ZrTaNbSb (I4/mmm) | DFT-PBEsol | V/N 19 Å³/atom
RhCo3Al4 (P4/mmm), uniaxially strained by +0.75% along [001] | DFT-PBEsol | V/N 12 Å³/atom
CsYMnCl6 (P-31c) | DFT-HSE06 | V/N 35 Å³/atom
V2Pd (Cmmm) | BEEF-vdW | V/N 14 Å³/atom
Cs2Rb2Au2PAs (Pm) | DFT-PBEsol | V/N 33 Å³/atom
SrIn5O8 (F-43m) | DFT-r2SCAN | V/N 15 Å³/atom
C13H6F4O4Se (P212121) | rVV10 | V/N 11 Å³/atom
Pb3CdSe4 (P4/mmm), P4/mmm-type ordering | GFN1-xTB (tight binding) | V/N 26 Å³/atom
In4NAs3 (Pmm2), (001)-plane biaxial strain: +0.75% | SevenNet-0 (machine-learned potential) | V/N 26 Å³/atom
V4CrCo3 (P4/mmm), (001)-plane biaxial strain: +1% | SevenNet-l3i5 (machine-learned potential) | V/N 12 Å³/atom
MoNi7 (Fm-3m), (001)-plane biaxial strain: -4.5% | DFT-PBEsol | V/N 11 Å³/atom
Ba3SrMg4 (P4/mmm), uniaxially strained by +3% along [001] | DFT (LDA) | V/N 36 Å³/atom
GaSbSe (Cm) | rev-vdW-DF2 | V/N 30 Å³/atom
K2TiBr6 (potassium hexabromotitanate) (I4/m) | DFT-HSE06 | V/N 33 Å³/atom
TaRhCo2 (P4/mmm), (100)-plane biaxial strain: -2% | PET-OMat-S (machine-learned potential) | V/N 13 Å³/atom
Cs2NaCrF6 (Fm-3m) | DFT-r2SCAN | V/N 16 Å³/atom [experiment: Cs2NaCrF6 (R-3m): volume = 16.88 Å³/atom (diffraction)]
Rh2NiAl4 (R-3m) | DFT-r2SCAN | V/N 14 Å³/atom
Ca4Pt4AlCd (Pmmm) | PET-OMat-S (machine-learned potential) | V/N 22 Å³/atom
Pb2TiTaO6 (P4/mmm) | PET-OMat-S (machine-learned potential) | V/N 13 Å³/atom
Ga4NP2As (P3m1) | optPBE-vdW | V/N 19 Å³/atom
V2PdCu (P4/mmm) | DFT-HSE06 | V/N 13 Å³/atom
NaLaNiCuAs2 (P-6m2), -1.6% biaxial strain in the (0001) plane | DFT-PBEsol | V/N 19 Å³/atom
AgInGa5 (P4/mmm), (110)-plane biaxial strain: -1.2% | HSEsol+SOC | V/N 19 Å³/atom
NaCaLuH6 (P-6), (11-20)-plane biaxial strain: +0.8% | DFT-PBEsol | V/N 11 Å³/atom
MgLa2 (I4/mmm) | mBEEF | V/N 32 Å³/atom
MgMnMo2O8 (P2) | SevenNet-l3i5 (machine-learned potential) | V/N 12 Å³/atom
Li2NiBr5 (Cm) | PET-OMat-S (machine-learned potential) | V/N 27 Å³/atom
RbZnCO3F (P-6m2) | SevenNet-0 (machine-learned potential) | V/N 14 Å³/atom
In4NPBi2 (P3m1) | PET-MAD-S 1.6 (machine-learned potential) (remark: doubtful: this method may have relaxed the cell to another structure than the given one) | V/N 28 Å³/atom
BaVMnP2 (I-4m2) | DFT-PBEsol (remark: doubtful) | V/N 19 Å³/atom
FePd6Ni2 (Fmmm) | PET-OMat-S (machine-learned potential) | V/N 14 Å³/atom
MoPt3 (Pmmm) | r2SCAN+SOC | V/N 15 Å³/atom